Computed values

crystal	symmetry	method	remark	volume [Å³ per atom]	experiment
Na2Lu2SO3	C2	r2SCAN	doubtful: the cell's symmetry or starting geometry may have kept it from a lower structure	15.4	-
HfSeTe	F-43m	r2SCAN	-	29.4	-
AlCdZnAgS4	I-4	CAM-B3LYP	-	22.1	-
CdAt2	R-3m	HSE06+D3	-	39.8	-
barium disilicide	P4_332	HSE06	-	25.2	BaSi2 (P-3m1): volume = 25.20 Å³/atom (diffraction)
ZnRu2Nb	Immm	HSE06	-	14.4	-
SrCu2O3	P2/m	PBEsol	doubtful: it relaxed to a cell whose proportions differ from the given one's by over 8%	13.1	-
ordered Cd0.5Hg0.5Te	Fdd2	PET-OMat-S (machine-learned potential)	-	36.7	-
Al3NiCo2	Cmmm	EAM (force field)	-	13.1	-
strontium pyroniobate	Cmcm	r2SCAN	-	14.0	Sr2Nb2O7 (Cmc21): volume = 13.58 Å³/atom (diffraction)
Cu2Np2RbCsS6	Amm2	PBEsol	-	24.3	-
CsIn3	I-4m2	PBEsol	-	34.8	volume = 34.77 Å³/atom (diffraction)